Formula	Symmetry	System	observed	Theory	Remark	Calculated energy band gap [eV]
C5H8Cl8V2O5	P21/c	-	-	MGGAC	-	1.36
ordered In₀.₂Ga₀.₈N	Cm	pressure: 1.5 GPa	In0.2Ga0.8N (alloy, P63mc): band gap 2.58 eV (film, 51 nm, band-edge photoluminescence peak)	r2SCAN+rVV10	-	1.40
Al₂GaSe₃	C2/m	lattice fixed to that of Al₂GaS₃	-	revM06	-	3.43
C₈H₃₂B₆CrO₂	P2₁/c	-	-	DD-PBE0	not the ground state; doubtful: the run may have ended in a false, metastable or unconverged electronic or spin state	5.35
C7H6N4S	P-1	at 1 GPa	-	HSE06+D3(BJ)	-	2.79
V4N	Pm-3m	+1% biaxial strain in the (110) plane, other dimensions held	-	MVS	-	0.00
CaLaLiSSe2	Cmcm	-	-	DFT-HSE06	-	2.37
Ti₃Mo₂C₂N₃	R3m	pressure: 5 GPa	-	DFT (LDA)	-	0.00
BaPbTa2O6	P4/mmm	+2% biaxial strain in the (001) plane, other dimensions held	-	v2-sregTM	-	0.00
AuCuZn₂	Pmmn	-	-	DFT-HSE06	-	0.00
MoCu2	I4/mmm	-	-	DFT-PBEsol	-	0.00
Na3InCl6	R3	at 2 GPa	-	DFT-HSE06	-	5.28
TiSnPtSe6	P312	-	-	SCAN+rVV10	-	0.31
Y₃RuTl₃Ge₂	P6̄2m	-	-	DFT-PBEsol	-	0.00
VTi₂SiC₄	P3m1	-	-	WC	-	0.00
Rh₆PdCu	C2/m	-	-	DFT-r2SCAN	-	0.00